First-principles data

Hf6Ga2C in P4/mmm
functional: r2SCAN
volume: 18.6 Å³/atom

In3AlP3Sb in Cm
functional: r2SCAN
remark: without LO-TO splitting
top optical phonon: 399 cm-1

HgInI in F-43m
functional: PBEsol
energy of formation: -0.29 eV/atom

Pt3Pd3Ag3In2Ga in Cmm2
functional: BEEF-vdW
volume: 17.2 Å³/atom

AgGa2AsSe2 in I-4m2
functional: PET-MAD-S 1.6 (machine-learned potential)
shear modulus (Hill average): 23.50 GPa
Young's modulus (Hill average): 61.87 GPa
elastic constant C11: 95.72 GPa
elastic constant C12: 24.03 GPa
elastic constant C13: 45.03 GPa
elastic constant C33: 86.78 GPa

Na2Li3InO4 in C2
functional: r2SCAN
mean electronic relative permittivity: 3.287
long-wavelength refractive index (mean over directions): 1.813

3C-silicon carbide in F-43m
functional: HISS
calculated band gap: 2.75 eV
observed: band gap 2.4 eV (cubic 3C zincblende)

YC in Cmcm
functional: HSE06
calculated band gap: 0.00 eV

Fe2CoPtNi2 in P4mm, -2.4% biaxial strain in the (110) plane, other dimensions held
functional: mTASK
net moment: 1.67 μB/atom

MgAt2 in P4_2/nmc
functional: optB86b-vdW
remark: without LO-TO splitting
top optical phonon: 297 cm-1

BaSrZnGa in R3m
functional: r2SCAN
phonon-limited resistivity at 300 K: 111.6 μΩ cm

ScZrIr2 in P4/mmm
functional: PBEsol
volume: 16.8 Å³/atom